Calculated properties

crystal	symmetry	system	method	remark	result	experiment
Zn2CaP2	P-3m1, no. 164	-	PBEsol+D3(BJ)	-	calculated smallest direct gap 1.023 eV	-
VGeAs	I4mm, no. 107	-	SCAN	-	calculated band gap 0.00 eV	-
PtAg3Yb4Sb4	P-43m, no. 215	-	r2SCAN meta-GGA	-	density 9.353 g/cm³; mean distance to the nearest neighbour 2.870 Å; lattice constant a 6.705 Å; mean distance from Pt to its 8 nearest neighbours 2.855 Å; mean distance from Ag to its 8 nearest neighbours 2.920 Å	-
Ga2In4P3As3	Pmm2, no. 25	-	GGA-PBEsol	without LO-TO splitting	top optical phonon 333 cm-1	-
NaCsCl2	P4/nmm, no. 129	-	PBEsol0	-	calculated smallest direct gap 6.692 eV	-
B3As2Sb	P3m1, no. 156	-	r2SCAN meta-GGA	-	elastic constant C33 312.9 GPa; elastic constant C44 105.1 GPa; Poisson's ratio (Hill average) 0.150; Vickers hardness (empirical estimate) 17.31 GPa; longitudinal speed of sound in a polycrystal 7.089 km/s; transverse speed of sound in a polycrystal 4.551 km/s	-
ZnAg2GeS4	I-42m, no. 121	-	HSE06 hybrid DFT	-	volume 21.8 Å³/atom	-
Ge5Si2C	P3m1	+1.5% uniaxial strain along [11-20], other dimensions held	SevenNet-0 (machine-learned potential)	without LO-TO splitting	top optical phonon 669 cm-1	-
RbTcF6	Fm-3m	+1% biaxial strain in the (110) plane	BEEF-vdW	doubtful: the average over energy may be far from the value at the Fermi level itself, and can even change the other way	density of states within about 0.2 eV of the Fermi level 2.075 states/eV per atom	-
thortveitite-type Sc2Ge2O7	-	-	r2SCAN meta-GGA	-	mean distance from the Sc site to its 6 nearest neighbours 2.128 Å	-
ScInB2N4	I-42m, no. 121	-	r2SCAN+D3(BJ)	-	static permittivity 17.6	-
Zn2PdBa	R-3m, no. 166	+1.2% biaxial strain in the (0001) plane	HSE06 hybrid DFT	-	calculated band gap 0.00 eV	-
cubic Al3Zr	-	at 3 GPa	HSE06 hybrid DFT	-	volume 16.6 Å³/atom	Al3Zr (I4/mmm) at ambient pressure: volume = 17.26 Å³/atom (diffraction)
SnCuYSe2S	Cc, no. 9	-	SevenNet-l3i5 (machine-learned potential)	-	shear modulus (Hill average) 15.49 GPa; Young's modulus (Hill average) 40.12 GPa; highest zone-centre vibration of the computed cell 259.1 cm⁻¹; energy of mixing from YCuSnS3 and YCuSnSe3 in the Ama2 structure -2.518 meV/atom; Poisson's ratio (Hill average) 0.295; longitudinal speed of sound in a polycrystal 3.168 km/s	-
WNbAs2P2	Cm	-	r2SCAN meta-GGA	-	energy of formation -0.42 eV/atom	-
LaSbO4	I41/a	-	GGA-PBEsol	-	hole mass (harmonic mean over directions) 3.722 m_e; shear modulus (Hill average) 28.73 GPa; Young's modulus (Hill average) 79.86 GPa; elastic constant C11 197.1 GPa; elastic constant C12 119.8 GPa	-
W2CoIr3	R-3m	-	SevenNet-0 (machine-learned potential)	not the ground state	shear modulus (Hill average) 64.22 GPa; Young's modulus (Hill average) 180.9 GPa; elastic constant C11 506.1 GPa; elastic constant C12 350.1 GPa; elastic constant C13 212.6 GPa; elastic constant C33 446.9 GPa	-
PbO2	Pnma, no. 62	-	MS-B86bl	-	energy of formation -0.58 eV/atom	PbO2 (plattnerite, P42/mnm): formation enthalpy = -277.4 kJ/mol (298.15 K)
Ga2MgSc3	P4/mmm, no. 123	on the lattice of Sc3ZnGa2	r2SCAN meta-GGA	-	density of states within about 0.2 eV of the Fermi level 0.541 states/eV per atom	-
SrLu2S2H4	I4/mmm	+1% uniaxial strain along [100], other dimensions held	AM05	-	energy relative to the unstrained cell 0.712 meV/atom; uniaxial stress, positive in tension 1.586 GPa	-
Ta4Se3S5	P3m1, no. 156	on the lattice of Pd4Se3S5	r2SCAN+D3(BJ)	doubtful: a control may not isolate what it is meant to, or may not be quite as described	lowest optical phonon at the zone centre (negative if imaginary) -104.4 cm⁻¹	-
MgYAu2Cd2	P-3m1	+1.5% biaxial strain in the (0001) plane	GGA-PBEsol	-	density of states within about 0.2 eV of the Fermi level 0.499 states/eV per atom; energy relative to the unstrained cell 6.062 meV/atom; mean in-plane stress, positive in tension 2.927 GPa	-
Ba2ZnO2Br2	C2/m	-	r2SCAN+D3(BJ)-ATM	-	mean electron mass 0.41 m_e	-
CuPd2Cd	Fm-3m, no. 225	-	DFT-LDA	-	density of states within about 0.2 eV of the Fermi level 0.235 states/eV per atom; mean Fermi velocity 8.150 10⁵ m/s	-
SnMg4Se2Te3	R3m, no. 160	-1% biaxial strain in the (0001) plane	r2SCAN+rVV10	-	energy relative to the unstrained cell 1.634 meV/atom; mean in-plane stress, positive in tension -1.068 GPa	-
Ir2Nb3Ta3	R32, no. 155	-	WC	doubtful: it includes the strain energy of another functional's geometry	energy of formation -0.45 eV/atom	-
Hg4SiGe3Te4	P3m1, no. 156	-1.5% biaxial strain in the (0001) plane	GGA-PBEsol	-	volume 25.0 Å³/atom	-
Ga2SiTe	I-42d, no. 122	-	PET-OMAD-S (machine-learned potential)	without LO-TO splitting	top optical phonon 397 cm-1	-
K3AuC4N4	R3c	-	PET-OMat-S (machine-learned potential)	-	energy of formation -0.23 eV/atom	-
Ir5Ru	Cmmm, no. 65	-	GGA-PBEsol	-	density of states within about 0.2 eV of the Fermi level 0.858 states/eV per atom	-
CuZrHf2	P4/mmm, no. 123	-	GGA-PBEsol	without LO-TO splitting	top optical phonon 183 cm-1	-
NiRhMo2	P4/mmm, no. 123	-	r2SCAN meta-GGA	-	elastic Debye temperature 467.0 K	-